At the PET-OMAD-S (machine-learned potential) level, palladium (Pd) shows a Hill-averaged shear modulus G_H of 32.33 GPa, a Young's modulus (Voigt–Reuss–Hill average) of 92.18 GPa, a single-crystal elastic constant C11 of 219.8 GPa, a single-crystal elastic constant C12 of 198.9 GPa, a single-crystal elastic constant C44 of 65.59 GPa and a Poisson's ratio (Hill) of 0.425. In the lab, it shows a shear modulus of 43 GPa (polycrystal), a Young's modulus of 124 GPa (298 K), a C11 of 227 GPa (single crystal), a C12 of 176.1 GPa (0 K, low-temperature limit), a C44 of 71.6 GPa (fcc) and a Poisson's ratio of 0.3893 (298 K, quasi-isotropic). At the EAM (force field) level, Pt3Au2Ag (space group Amm2) shows a Hill-averaged shear modulus G_H of 44.37 GPa and a Young's modulus (Voigt–Reuss–Hill average) of 124.2 GPa. At the LDA level, MgCdZn2O4 (space group P3m1) shows a Hill-averaged shear modulus G_H of 30.70 GPa, a Young's modulus (Voigt–Reuss–Hill average) of 85.54 GPa, a single-crystal elastic constant C11 of 176.9 GPa and a single-crystal elastic constant C12 of 109.2 GPa. At the PET-OMat-S (machine-learned potential) level, MoGeSi (space group I4mm) shows a Hill-averaged shear modulus G_H of 140.3 GPa, a Young's modulus (Voigt–Reuss–Hill average) of 332.1 GPa, a single-crystal elastic constant C11 of 324.7 GPa, a single-crystal elastic constant C12 of 113.2 GPa, a single-crystal elastic constant C13 of 80.96 GPa and a single-crystal elastic constant C33 of 373.2 GPa. At the PET-OMAD-S (machine-learned potential) level, 3C-silicon carbide (space group F-43m) shows a Hill-averaged shear modulus G_H of 172.9 GPa, a Young's modulus (Voigt–Reuss–Hill average) of 408.1 GPa, a single-crystal elastic constant C11 of 369.9 GPa, a single-crystal elastic constant C12 of 134.2 GPa, a single-crystal elastic constant C44 of 223.6 GPa and a Poisson's ratio (Hill) of 0.180. Experimentally, it has a shear modulus of 186 GPa (β), a Young's modulus of 430 GPa (β, cubic), a C11 of 390 GPa (cubic), a C12 of 146 GPa (β (zincblende)), a C44 of 256 GPa (β, single crystal, 298 K) and a Poisson's ratio of 0.17 (β). At the CHGNet 0.3.0 (machine-learned potential) level, olivine-type lithium iron arsenate (remark: not the ground state) shows a Hill-averaged shear modulus G_H of 20.69 GPa, a Young's modulus (Voigt–Reuss–Hill average) of 55.54 GPa, a highest phonon frequency at q = 0 for the cell used in the calculation of 779.2 cm^-1, a Poisson's ratio (Hill) of 0.342, an aggregate compressional wave velocity V_P of 4.590 km/s and a speed of sound (shear waves, polycrystal) of 2.248 km/s. At the PET-OMat-S (machine-learned potential) level, Ta3Nb3CN5 (space group P4mm) shows a Hill-averaged shear modulus G_H of 125.8 GPa, a Young's modulus (Voigt–Reuss–Hill average) of 331.4 GPa, a single-crystal elastic constant C11 of 498.8 GPa, a single-crystal elastic constant C12 of 304.9 GPa, a single-crystal elastic constant C13 of 155.9 GPa and a single-crystal elastic constant C33 of 505.0 GPa. At the PET-OMat-S (machine-learned potential) level, ScAl3Ga4S12 (space group R3) shows a Hill-averaged shear modulus G_H of 32.49 GPa, a Young's modulus (Voigt–Reuss–Hill average) of 86.51 GPa, a highest phonon frequency at q = 0 for the cell used in the calculation of 380.8 cm^-1, a Poisson's ratio (Hill) of 0.332, an aggregate compressional wave velocity V_P of 6.056 km/s and a speed of sound (shear waves, polycrystal) of 3.040 km/s. According to PBEsol, spinel zinc indate (space group Fd-3m) has a Hill-averaged shear modulus G_H of 56.80 GPa, a Young's modulus (Voigt–Reuss–Hill average) of 151.2 GPa, a single-crystal elastic constant C11 of 207.5 GPa, a single-crystal elastic constant C12 of 120.3 GPa, a single-crystal elastic constant C44 of 67.76 GPa and a Poisson's ratio (Hill) of 0.331. At the PET-OMAD-S (machine-learned potential) level, Hf3TiC2N2 (space group P4mm) shows a Hill-averaged shear modulus G_H of 167.8 GPa, a Young's modulus (Voigt–Reuss–Hill average) of 409.4 GPa, a single-crystal elastic constant C11 of 458.7 GPa, a single-crystal elastic constant C12 of 176.1 GPa, a single-crystal elastic constant C13 of 93.08 GPa and a single-crystal elastic constant C33 of 554.2 GPa. At the PET-OMAD-S (machine-learned potential) level, Cd4ZnS2Se3 (space group Imm2) shows a Hill-averaged shear modulus G_H of 17.11 GPa and a Young's modulus (Voigt–Reuss–Hill average) of 46.58 GPa. At the PET-MAD-S 1.6+D3(BJ) (machine-learned potential) level, ZrSn3Se7S (space group Cm) shows a Hill-averaged shear modulus G_H of 18.94 GPa, a Young's modulus (Voigt–Reuss–Hill average) of 48.04 GPa, a highest phonon frequency at q = 0 for the cell used in the calculation of 304.4 cm^-1, a formation energy referenced to the P-3m1 phases of ZrSn3Se8 and ZrSn3S8 of -1.881 meV atom⁻¹ and a Poisson's ratio (Hill) of 0.268. According to SevenNet-0 (machine-learned potential), NiAuSn8 (space group C222) has a Hill-averaged shear modulus G_H of 9.39 GPa and a Young's modulus (Voigt–Reuss–Hill average) of 26.58 GPa. According to PET-MAD-S 1.6+D3(BJ) (machine-learned potential), ordered W0.75Mo0.25O2 (space group Imm2) has a Hill-averaged shear modulus G_H of 59.53 GPa, a Young's modulus (Voigt–Reuss–Hill average) of 147.9 GPa, a highest phonon frequency at q = 0 for the cell used in the calculation of 747.6 cm^-1 and a Poisson's ratio (Hill) of 0.242. At the PET-OMat-S (machine-learned potential) level, In4SbAs3 (space group P-43m) shows a Hill-averaged shear modulus G_H of 23.02 GPa, a Young's modulus (Voigt–Reuss–Hill average) of 59.02 GPa, a formation energy referenced to the F-43m phases of InAs and InSb of 13.87 meV atom⁻¹, a Poisson's ratio (Hill) of 0.282, an empirically estimated Vickers hardness of 3.476 GPa and an aggregate compressional wave velocity V_P of 3.769 km/s. At the PBE level, indium antimonide (InSb) (remark: doubtful) shows a Hill-averaged shear modulus G_H of 13.77 GPa, a Young's modulus (Voigt–Reuss–Hill average) of 36.76 GPa, a single-crystal elastic constant C11 of 50.73 GPa, a single-crystal elastic constant C12 of 30.31 GPa, a single-crystal elastic constant C44 of 16.82 GPa and a Poisson's ratio (Hill) of 0.335. In the lab, it shows a shear modulus of 23 GPa (isotropic average), a Young's modulus of 61.9 GPa (zincblende, isotropic polycrystal average), a C11 of 67.2 GPa (zincblende, 298 K), a C12 of 36.7 GPa (single crystal, 298 K, adiabatic), a C44 of 30.2 GPa (cubic, single crystal, 298 K) and a Poisson's ratio of 0.298 (isotropic average of measured elastic constants). According to PET-OMAD-S (machine-learned potential), NbWO4 (space group Cmmm) has a Hill-averaged shear modulus G_H of 114.6 GPa and a Young's modulus (Voigt–Reuss–Hill average) of 300.2 GPa. At the SevenNet-0+D3(BJ) (machine-learned potential) level, Bi2Sb2S3TeSe2 (space group Pm) shows a Hill-averaged shear modulus G_H of 11.85 GPa, a Young's modulus (Voigt–Reuss–Hill average) of 32.06 GPa, a highest phonon frequency at q = 0 for the cell used in the calculation of 253.1 cm^-1 and a formation energy referenced to the Cm phases of Bi2Sb2S3Se3 and Bi2Sb2S3Te3 of 10.56 meV atom⁻¹. At the PBEsol level, ordered In0.4Ga0.6As (space group C2) shows a Hill-averaged shear modulus G_H of 33.15 GPa, a Young's modulus (Voigt–Reuss–Hill average) of 84.06 GPa, a Poisson's ratio (Hill) of 0.268, an empirically estimated Vickers hardness of 5.006 GPa, an aggregate compressional wave velocity V_P of 4.391 km/s and a speed of sound (shear waves, polycrystal) of 2.473 km/s. According to EAM (force field), Pt2Pd3 (space group C2/m) has a Hill-averaged shear modulus G_H of 64.17 GPa, a Young's modulus (Voigt–Reuss–Hill average) of 178.0 GPa, a highest phonon frequency at q = 0 for the cell used in the calculation of 201.3 cm^-1, a Poisson's ratio (Hill) of 0.387, an aggregate compressional wave velocity V_P of 4.657 km/s and a speed of sound (shear waves, polycrystal) of 1.999 km/s. According to MACE-MPA-0 (machine-learned potential), ZrSc3InGa (space group P3m1) has a Hill-averaged shear modulus G_H of 40.24 GPa, a Young's modulus (Voigt–Reuss–Hill average) of 101.6 GPa, a highest phonon frequency at q = 0 for the cell used in the calculation of 232.8 cm^-1 and a formation energy referenced to the P-6m2 phases of Sc4InGa and Zr4InGa of 7.531 meV atom⁻¹. According to r2SCAN, ordered In0.5Ga0.5P (space group Cm) has a Hill-averaged shear modulus G_H of 43.91 GPa, a Young's modulus (Voigt–Reuss–Hill average) of 110.6 GPa, a Poisson's ratio (Hill) of 0.260, an empirically estimated Vickers hardness of 6.630 GPa, an aggregate compressional wave velocity V_P of 5.499 km/s and a speed of sound (shear waves, polycrystal) of 3.132 km/s. According to r2SCAN, WO3 (space group Cmcm) has a Hill-averaged shear modulus G_H of 69.17 GPa, a Young's modulus (Voigt–Reuss–Hill average) of 181.2 GPa, a Poisson's ratio (Hill) of 0.310, an aggregate compressional wave velocity V_P of 6.037 km/s, a speed of sound (shear waves, polycrystal) of 3.169 km/s and a Debye temperature Θ_D from the average sound velocity of 438.1 K. As measured, WO3 (phase not stated) has a Debye temperature of 380 K (1 to 55 K, calorimetric, heat capacity). According to PET-MAD-S 1.6 (machine-learned potential), BaSrF4 (space group R-3m) has a Hill-averaged shear modulus G_H of 30.84 GPa, a Young's modulus (Voigt–Reuss–Hill average) of 80.07 GPa, a single-crystal elastic constant C11 of 104.9 GPa, a single-crystal elastic constant C12 of 46.93 GPa, a single-crystal elastic constant C13 of 45.14 GPa and a single-crystal elastic constant C33 of 111.0 GPa.